First-principles data

formula & space group & functional & result & expt. \\
\hline
IrTe2 & Pa-3 & r²SCAN & unscreened free-carrier plasma energy ħω_p 3.72 eV; lowest volume plasmon energy E$_p$ 19.67 eV; absorptance averaged over the solar spectrum in the opaque limit 53 %; T$_{vis}$ of a 10 nm film 30 %; mean imaginary dielectric constant ε₂ due to interband transitions at wavelengths of 800 to 2500 nm 19 & IrTe2 (P-3m1): plasma energy = 4.84 eV (roughly, in the basal plane, at 300 K, by optical reflectance, on a single crystal) \\
Hf2ZrGe & Cmcm & r²SCAN & unscreened free-carrier plasma energy ħω_p 3.38 eV; minimum Drude plasma frequency over polarization directions 2.12 eV; lowest volume plasmon energy E$_p$ 17.92 eV; negative of the ratio of the real to the imaginary part of the permittivity at 633 nm 0.02; absorptance averaged over the solar spectrum in the opaque limit 46 %; T$_{vis}$ of a 10 nm film 25 % & - \\
Y$_3$TiBi$_5$ & P6$_3$/mcm & r2SCAN+rVV10 & unscreened free-carrier plasma energy ħω_p 3.08 eV; minimum Drude plasma frequency over polarization directions 1.89 eV; lowest volume plasmon energy E$_p$ 15.00 eV; absorptance averaged over the solar spectrum in the opaque limit 44 %; T$_{vis}$ of a 10 nm film 21 %; hyperbolic window width 0.00 eV & - \\
Hf$_4$SiTe$_5$ & C2/m & r2SCAN+rVV10 & unscreened free-carrier plasma energy ħω_p 2.78 eV; minimum Drude plasma frequency over polarization directions 1.68 eV; lowest volume plasmon energy E$_p$ 17.98 eV; absorptance averaged over the solar spectrum in the opaque limit 57 %; T$_{vis}$ of a 10 nm film 33 %; hyperbolic window width 0.16 eV & - \\
Pt$_5$Al$_2$Si & Pbam & r²SCAN & unscreened free-carrier plasma energy ħω_p 4.33 eV; minimum Drude plasma frequency over polarization directions 3.83 eV; lowest volume plasmon energy E$_p$ 20.78 eV; negative of the ratio of the real to the imaginary part of the permittivity at 633 nm 0.12; absorptance averaged over the solar spectrum in the opaque limit 41 %; T$_{vis}$ of a 10 nm film 28 % & - \\
CaLaPd$_4$In$_2$ & P$\bar{6}$m2 & r²SCAN & unscreened free-carrier plasma energy ħω_p 4.92 eV; minimum Drude plasma frequency over polarization directions 3.87 eV; lowest volume plasmon energy E$_p$ 10.79 eV; negative of the ratio of the real to the imaginary part of the permittivity at 633 nm 0.76; absorptance averaged over the solar spectrum in the opaque limit 37 %; T$_{vis}$ of a 10 nm film 46 % & - \\
Ca$_6$Zn$_5$Sn & Immm & r²SCAN & unscreened free-carrier plasma energy ħω_p 4.63 eV; minimum Drude plasma frequency over polarization directions 3.82 eV; lowest volume plasmon energy E$_p$ 11.71 eV; negative of the ratio of the real to the imaginary part of the permittivity at 633 nm 0.41; absorptance averaged over the solar spectrum in the opaque limit 34 %; T$_{vis}$ of a 10 nm film 36 % & - \\
Sc$_2$MgAu$_3$ & P4/mmm & r²SCAN & unscreened free-carrier plasma energy ħω_p 5.65 eV; minimum Drude plasma frequency over polarization directions 5.41 eV; lowest volume plasmon energy E$_p$ 11.69 eV; negative of the ratio of the real to the imaginary part of the permittivity at 633 nm 0.68; absorptance averaged over the solar spectrum in the opaque limit 35 %; T$_{vis}$ of a 10 nm film 42 % & - \\
V$_6$GeP & Pm$\bar{3}$ & r²SCAN & unscreened free-carrier plasma energy ħω_p 3.27 eV; lowest volume plasmon energy E$_p$ 21.11 eV; absorptance averaged over the solar spectrum in the opaque limit 38 %; T$_{vis}$ of a 10 nm film 14 %; mean imaginary dielectric constant ε₂ due to interband transitions at wavelengths of 800 to 2500 nm 48 & - \\
Sr8In & I4/mmm & r²SCAN & unscreened free-carrier plasma energy ħω_p 2.29 eV; lowest volume plasmon energy E$_p$ 8.30 eV; negative of the ratio of the real to the imaginary part of the permittivity at 633 nm 0.87; absorptance averaged over the solar spectrum in the opaque limit 38 %; T$_{vis}$ of a 10 nm film 51 %; hyperbolic window width 0.00 eV & - \\
Y$_2$Ga$_2$Te & R$\bar{3}$m & r²SCAN & unscreened free-carrier plasma energy ħω_p 2.39 eV; lowest volume plasmon energy E$_p$ 14.76 eV; absorptance averaged over the solar spectrum in the opaque limit 55 %; T$_{vis}$ of a 10 nm film 23 %; hyperbolic window width 0.00 eV; mean imaginary dielectric constant ε₂ due to interband transitions at wavelengths of 800 to 2500 nm 15 & - \\
YNiCu$_2$Zn & Imm2 & r²SCAN & unscreened free-carrier plasma energy ħω_p 5.44 eV; minimum Drude plasma frequency over polarization directions 4.54 eV; lowest volume plasmon energy E$_p$ 12.51 eV; negative of the ratio of the real to the imaginary part of the permittivity at 633 nm 0.54; absorptance averaged over the solar spectrum in the opaque limit 31 %; T$_{vis}$ of a 10 nm film 28 % & - \\
YScPt$_2$ & P4/mmm & r²SCAN & unscreened free-carrier plasma energy ħω_p 6.64 eV; lowest volume plasmon energy E$_p$ 11.65 eV; negative of the ratio of the real to the imaginary part of the permittivity at 633 nm 0.68; absorptance averaged over the solar spectrum in the opaque limit 37 %; T$_{vis}$ of a 10 nm film 47 %; hyperbolic window width 0.00 eV & - \\
MoNiRhPt & I-4m2 & r²SCAN & unscreened free-carrier plasma energy ħω_p 5.12 eV; minimum Drude plasma frequency over polarization directions 5.00 eV; absorptance averaged over the solar spectrum in the opaque limit 34 %; T$_{vis}$ of a 10 nm film 7 %; hyperbolic window width 0.00 eV; mean imaginary dielectric constant ε₂ due to interband transitions at wavelengths of 800 to 2500 nm 47 & - \\
ScMn$_3$C$_2$ & Amm2 & r²SCAN & unscreened free-carrier plasma energy ħω_p 2.94 eV; minimum Drude plasma frequency over polarization directions 2.36 eV; lowest volume plasmon energy E$_p$ 15.59 eV; absorptance averaged over the solar spectrum in the opaque limit 50 %; T$_{vis}$ of a 10 nm film 25 %; hyperbolic window width 0.00 eV & - \\
Sc5MgAl4 & P4/mmm & r²SCAN & unscreened free-carrier plasma energy ħω_p 3.02 eV; minimum Drude plasma frequency over polarization directions 2.39 eV; lowest volume plasmon energy E$_p$ 14.01 eV; negative of the ratio of the real to the imaginary part of the permittivity at 633 nm 0.10; absorptance averaged over the solar spectrum in the opaque limit 43 %; T$_{vis}$ of a 10 nm film 19 % & - \\